{"formula": "Mg2RhPd", "sg": "Fm-3m, #225", "xc": "r²SCAN", "formation energy [eV per atom]": -0.63}
{"formula": "Y4B5C4", "sg": "Immm", "xc": "r2SCAN with the coupling to phonons", "Sommerfeld coefficient γ in r2SCAN [mJ/(mol K²)]": 16.93}
{"formula": "BaIn2Te4", "sg": "I422, #97", "xc": "HSE", "calculated band gap [eV]": 1.52}
{"formula": "Nd4Ti3O12", "sg": "R-3, #148", "xc": "PBEsol, of the electrons alone, at long wavelengths", "refractive index": 2.456, "birefringence": 0.173}
{"formula": "InNb6S8", "sg": "P-3, #147", "case": "wavelength: 633, thickness: 10", "xc": "r2SCAN+rVV10", "least plasma energy over polarisations [eV]": 0.60, "ratio of the second-greatest to the greatest of the three principal plasma energies": 0.14, "width of the clear window above the lowest plasmon [eV]": 0.00, "reflectance at 633 nm [%]": 44, "plasmonic quality −ε1/ε2 at 633 nm": 0.00, "lightness L*": 73}
{"formula": "paratellurite (tellurium dioxide)", "measured": "highest zone-centre phonon = 786 cm⁻¹ (at 85 K, by Raman scattering, on a single crystal)", "xc": "r²SCAN", "highest vibration at Γ, without the longitudinal shift [cm⁻¹]": 779, "strongest Raman line between 120 and 400 cm⁻¹ [cm⁻¹]": 148, "scattering efficiency of the strongest Raman line between 120 and 400 cm⁻¹ [10⁻⁹ per cm and steradian]": 995.1, "scattering efficiency of all the Raman lines between 120 and 400 cm⁻¹, longitudinal ones aside [10⁻⁹ per cm and steradian]": 1823.3, "share of the strongest Raman line between 120 and 400 cm⁻¹ in the spectrum's area [%]": 21}
{"formula": "DyRhBi", "sg": "F-43m, #216", "xc": "anisotropic Eliashberg theory in PBEsol", "superconducting temperature by anisotropic Eliashberg theory [K]": 1.4}
{"formula": "Sc3SnN", "sg": "Pm-3m, #221", "xc": "GGA-PBEsol", "volume [Å³ per atom]": 17.1}
{"formula": "NHF6", "sg": "I-4m2, #119", "xc": "r2SCAN+rVV10", "magnetic moment [μB per atom]": 0.00}
{"formula": "La2RuI2", "sg": "P-3m1, #164", "xc": "r2SCAN+rVV10", "formation energy [eV per atom]": -1.00}
{"formula": "β-sodium gallate", "measured": "density = 3.91 g/cm³ (β-NaFeO2 type)", "xc": "r2SCAN+rVV10", "density [g/cm³]": 4.00, "energy above competing phases [meV/atom]": 11, "cohesive energy [eV/atom]": 4.55}
{"formula": "rubidium dititanate", "sg": "C2/m, #12", "xc": "r²SCAN", "density [g/cm³]": 3.85, "energy above competing phases [meV/atom]": -19, "cohesive energy [eV/atom]": 5.69}